Calculated properties

Within PBE+D3, cubic BP (-1% uniaxial strain along [111]) is found to have an average volume per atom of 11.7 A^3/atom. When unstrained BP (F-43m) is measured, the volume is 11.77 Å³/atom (diffraction).
Within GGA-PBEsol, TaNb2AsO10 [P-4] (on the lattice of TaNb2VO10) is found to have a ⟨d$_{NN}$⟩ of 1.780 Å and a mean distance between the arsenic site and the 4 closest atoms of 1.718 Å.